Compound & Symmetry & Case & Theory & Remark & Result & measured \\
\hline
TaNbCo$_3$Cu & Amm2, orthorhombic & - & r2SCAN & - & cell parameter a 7.788 angstrom; unit cell dimension b 4.725 angstrom; lattice parameter c 8.240 angstrom & - \\
InTaO$_4$ & Pnc2, orthorhombic & $\mathrm{O_{i}}^{×}$ center, 24-atom host supercell & r2SCAN & - & maximum host-atom displacement 0.594 angstrom & - \\
TiVC(110) & I4$_1$md, tetragonal & 8.5 Å slab & HSE06 & - & calculated band gap 0.0 eV & - \\
Tl$_4$InBr$_5$(100) & I4/m, tetragonal & 5.2 Å slab & HSE12s+SOC & - & calculated smallest valence-to-conduction band gap at the same k-point 3.007 eV & - \\
ordered AlAs$_{0.25}$P$_{0.75}$ & Pm$\bar{3}$m, cubic & - & PBEsol & doubtful & mean density of states in a window of roughly ±0.4 eV centred on E$_F$ 0.356 states/eV per atom & - \\
TiCo2As2 & P-3m1 & - & r2SCAN & - & cell parameter a 3.779 angstrom; lattice parameter c 5.868 angstrom; crystallographic density D$_x$ 7.223 g/cm3; average nearest-neighbor distance 2.337 angstrom; average distance from Ti to its 6 nearest neighbors 2.639 angstrom & - \\
LiZn$_2$AlO$_4$ & I$\bar{4}$2m, tetragonal & $\mathrm{v_{Zn}}^{×}$ center, 40-atom supercell, elemental reference states & OFR2 & doubtful: it includes the strain energy of another functional's geometry & E$_f$ 6.1 eV & - \\
NaCl-type LuBi & - & $\mathrm{Si_{Bi}}$ center, with 25% silicon & PBEsol & - & mean density of states in a window of roughly ±0.4 eV centred on E$_F$ 0.362 states/eV per atom & - \\
YAlO$_3$(001) & Pnma, orthorhombic & 10.3 Å slab & HSE06 & - & electron affinity (EA) 1.9 eV & - \\
Ti$_3$WCo$_2$ & P4/mmm, tetragonal & - & r2SCAN+rVV10 & - & mean density of states in a window of roughly ±0.2 eV centred on E$_F$ 0.822 states/eV per atom & - \\
ordered Cd$_{0.2}$Zn$_{0.8}$Se$_{0.8}$Te$_{0.2}$(010) & Imm2, orthorhombic & 4.1 Å slab & PBEsol & - & specific surface energy 0.3 J/m^2 & - \\
Ir2CoNiAl4 & P4/mmm & Fe substituting for Ni, 1 in 4 & HSE06 & - & substitution energy E$_{sub}$ 1.4 eV & - \\
Y$_2$PtSi & Amm2, orthorhombic & - & GAM & - & mean density of states in a window of roughly ±0.4 eV centred on E$_F$ 0.756 states/eV per atom & - \\
Ga$_3$Al$_3$PAs$_5$ & P1, triclinic & $\mathrm{v_{As}}^{×}$ center (site 1 of 5), 24-atom host supercell & HSE06 & - & calculated max. energy gap near E$_F$ 0.213 eV; calculated gap between the highest occupied and lowest unoccupied levels 0.000 eV & - \\
CaTiO$_3$ & Imma, orthorhombic & $\mathrm{N_{O}}$ center (4-fold site), site fraction 1/24 & r2SCAN & - & calculated max. energy gap near E$_F$ 0.991 eV; calculated gap between the highest occupied and lowest unoccupied levels 0.945 eV & undoped CaTiO3 (Pnma): band gap 3.4 eV (single crystal) \\
CaPtAl2 & R3m & - & HSE06 & - & calculated band gap 0.0 eV & - \\
SrBi$_2$O$_4$ & R$\bar{3}$m, rhombohedral & $\mathrm{Pb_{Bi}}$ center, site fraction 1/8 & GW (G₀W₀@r2SCAN) & - & calculated max. energy gap near E$_F$ 1.715 eV; calculated gap between the highest occupied and lowest unoccupied levels 1.011 eV & - \\
RhRb$_3$Cl$_5$F & Cm & - & r2SCAN & doubtful & directionally averaged hole effective mass (harmonic mean) 5.693 m0 & - \\
YPd$_3$Au$_4$ & I4/mmm, tetragonal & - & PBEsol & - & lowest zone-center optical phonon frequency (negative if imaginary) 63.26 cm-1 & - \\
La$_2$IrPt$_3$Ga$_4$ & C222, orthorhombic & $\mathrm{Zn_{Ga}}$ center (site 2 of 3), site fraction 1/12 & HSE06 & doubtful: it includes the strain energy of another functional's geometry & substitution energy E$_{sub}$ 0.5 eV & - \\
BaCo2Ge2 & I4/mmm & - & r2SCAN & - & mean density of states in a window of roughly ±0.4 eV centred on E$_F$ 0.461 states/eV per atom & - \\
NbRh(101) & P4/mmm, tetragonal & 4.6 Å slab & TM & doubtful: it includes the strain energy of another functional's geometry & specific surface energy 2.6 J/m^2 & - \\
Hf$_2$TaC$_2$N(11$\bar{2}$0) & P3m1, trigonal & 4.8 Å slab & optB88-vdW & - & work function Φ 4.1 eV & - \\
Rb$_2$AsP$_2$ & Fmmm, orthorhombic & $\mathrm{v_{As}}^{×}$ center, 30-atom supercell, elemental reference states & MS1 & doubtful: it includes the strain energy of another functional's geometry & E$_f$ 1.6 eV & - \\
TiNbVSn & F$\bar{4}$3m, cubic & - & PBEsol & - & B$_0$ 151 GPa & - \\
IrCo$_6$Ni & P$\bar{6}$m2, hexagonal & $\mathrm{v_{Co}}^{×}$ center (site 2 of 2), 24-atom supercell, elemental reference states & PET-OMat-S (machine-learned potential) & - & E$_f$ 1.7 eV & - \\
MgHgSi2P4 & I-4 & - & HLE17 & doubtful & effective mass of electrons 0.21 m0 & - \\
Ta$_4$AuC$_2$P & P$\bar{6}$m2, hexagonal & $\mathrm{v_{Au}}^{×}$ center, 32-atom supercell, elemental reference states & PET-OMAD-S (machine-learned potential) & - & E$_f$ 2.2 eV & - \\
Al$_2$B$_2$N$_3$As(010) & Cm, monoclinic & 4.0 Å slab & PBEsol & doubtful: a label or description may not fit the structure that was computed & mean density of states in a window of roughly ±0.2 eV centred on E$_F$ 0.280 states/eV per atom & - \\
La$_2$Rh$_3$Al & R$\bar{3}$m, rhombohedral & $\mathrm{Rh_{La}}^{×}$ center, 24-atom supercell, elemental reference states & PBEsol & - & E$_f$ 2.0 eV & - \\
HfPtS$_3$Se & - & nanosheet & LDA & doubtful & electron affinity (EA) 5.4 eV & - \\
Ta$_8$Ir & I4/mmm, tetragonal & $\mathrm{v_{Ta}}^{×}$ center (14-fold site), Ta-rich environment, 27 atoms per supercell & optPBE-vdW & doubtful: it includes the strain energy of another functional's geometry & E$_f$ 3.3 eV & - \\